DFT results

PBEsol gives chalcopyrite AgAlSe<sub>2</sub> (#122) a volume per atom of 24.1 Å³/atom. As measured, AgAlSe2 (I-42d) has a volume of 23.83 Å³/atom (diffraction).

PBEsol gives PdZrSb<sub>2</sub> (#129) a volume per atom of 20.6 Å³/atom.

PET-MAD-S 1.6 (machine-learned potential) gives Ta<sub>4</sub>Nb<sub>5</sub>W (#38) a volume per atom of 17.9 Å³/atom.

PET-OMat-S (machine-learned potential) gives BaAgInP<sub>2</sub> (#12) a volume per atom of 27.1 Å³/atom.

SevenNet-0 (machine-learned potential) predicts that HfCoGe (#62) has a volume per atom of 15.3 Å³/atom.

r2SCAN+D3(BJ)-ATM gives MoPd<sub>4</sub> (#166) a volume per atom of 14.8 Å³/atom.

r2SCAN predicts that Ti5Si2N3 (Immm) has a volume per atom of 12.2 Å³/atom.

PBEsol gives Cu<sub>3</sub>VSe<sub>3</sub>S (#160) a volume per atom of 20.2 Å³/atom.

HSE06 gives Ag<sub>2</sub>HgSI<sub>2</sub> (#36) a volume per atom of 32.5 Å³/atom. As measured, it has a volume of 30.60 Å³/atom (diffraction).

r2SCAN gives Mg<sub>2</sub>Zn<sub>3</sub>S<sub>4</sub>Se (#44) a volume per atom of 21.4 Å³/atom.

r2SCAN gives AgCuAl<sub>3</sub> (#107) a volume per atom of 15.1 Å³/atom.

r2SCAN+D3(BJ) gives Hf<sub>3</sub>TaS<sub>2</sub>TeSe<sub>5</sub> (#6) a volume per atom of 24.6 Å³/atom.

PBEsol gives YMn3AlGa3O12 (R-3, no. 148) (remark: not the ground state) a volume per atom of 9.7 Å³/atom.

PBEsol predicts that TiSb (#198) has a volume per atom of 19.0 Å³/atom. Experiment gives TiSb (P63/mmc) a volume of 22.91 Å³/atom (diffraction).

r2SCAN gives Ba<sub>3</sub>SrNi<sub>2</sub>H<sub>8</sub> (#38) a volume per atom of 16.4 Å³/atom.

PBEsol gives Ca4BiSb3O14 (C2/m) a volume per atom of 13.1 Å³/atom.

MACE-MPA-0 (machine-learned potential) predicts that MnPtPdNi<sub>5</sub> (#123) has a volume per atom of 12.4 Å³/atom.

r2SCAN predicts that CaO<sub>2</sub> (#33) has a volume per atom of 12.5 Å³/atom.

MACE-MPA-0 (machine-learned potential) predicts that FeSi (#221) has a volume per atom of 10.2 Å³/atom.

BEEF-vdW gives Sc4GeBiTe2 (P2/m) a volume per atom of 25.4 Å³/atom.

MACE-MPA-0 (machine-learned potential) predicts that Pt<sub>4</sub>Cu (#87) has a volume per atom of 15.0 Å³/atom.

r2SCAN predicts that MgInAsSe (R3m) has a volume per atom of 27.6 Å³/atom.

MACE-MPA-0 (machine-learned potential) gives Ga<sub>4</sub>P<sub>2</sub>SbAs (#6) a volume per atom of 23.7 Å³/atom.

HSE06 predicts that MnFe<sub>3</sub>Co<sub>2</sub>SnSi (#115) (remark: doubtful: the cell isn't fully relaxed) has a volume per atom of 13.0 Å³/atom.

MACE-MPA-0 (machine-learned potential) predicts that Mn<sub>3</sub>NiSe<sub>6</sub> (#148) has a volume per atom of 19.8 Å³/atom.

LDA predicts that TaWS<sub>4</sub> (#51) has a volume per atom of 17.6 Å³/atom.

HSE06 gives Mg<sub>6</sub>Bi<sub>2</sub>N (#225) a volume per atom of 20.4 Å³/atom.

r2SCAN gives Ca4Ir4Ga2SiGe (I4mm) a volume per atom of 20.5 Å³/atom.

PBEsol predicts that TiMn<sub>2</sub>Co<sub>6</sub>As<sub>6</sub> (#148) has a volume per atom of 13.9 Å³/atom.

PBEsol gives Ti<sub>3</sub>Rh<sub>4</sub>Ni (#123) a volume per atom of 13.8 Å³/atom.

PET-MAD-S 1.6+D3(BJ) (machine-learned potential) gives MgCd<sub>3</sub>S<sub>2</sub>Te<sub>2</sub> (#8) a volume per atom of 28.7 Å³/atom.

PBEsol gives Ti<sub>2</sub>ZrRh<sub>3</sub> (#123) a volume per atom of 15.3 Å³/atom.